Calculated properties

Y2Ni3IrGe4 (P-4m2) was studied in r²SCAN, where its density of states within about 0.4 eV of the Fermi energy equals 0.448 states/eV per atom.
Within GGA-PBEsol, a neutral copper-site vacancy (VCu) in a sheet of Cu2SnCl6 (36-atom cell, μ_i = μ_i(pure element)) is found to have a defect formation enthalpy ΔH_f of 0.1 eV.
A (100) slab of MnPdP (P4/nmm) (d_slab = 9.1 Å) was studied in LDA, where its electron work function equals 4.7 eV.
A (100) slab of K2CdSnS4 (C2) (d_slab = 10.6 Å) was studied in mBEEF (remark: doubtful: it includes the strain energy of another functional's geometry), where its surface energy equals 0.3 J/m^2.
Cs2IBr3 (Cm) was studied in HSE, where its theoretical E_g equals 3.2 eV.
Within GGA-PBEsol, a (110) slab of β-Co2As2O7 (d_slab = 14.9 Å) (remark: doubtful: the cells may differ in a second way, such as a distortion that only some of them made, so their differences needn't come from the stated change) is found to have a valence band maximum below the vacuum level of 5.4 eV.
A (10-10) slab of CoSb2O6 (P-31m) (d_slab = 9.0 Å) was studied in GGA-PBEsol (remark: not the ground state), where its theoretical E_g equals 0.0 eV. In experiments on bulk CoSb2O6 (P42/mnm), the optical gap is 1.82 eV (powder, UV-visible spectroscopy).
Within HSE, a (100) slab of HfAu4Ga (Cmmm) (d_slab = 7.3 Å) is found to have a theoretical E_g of 0.0 eV.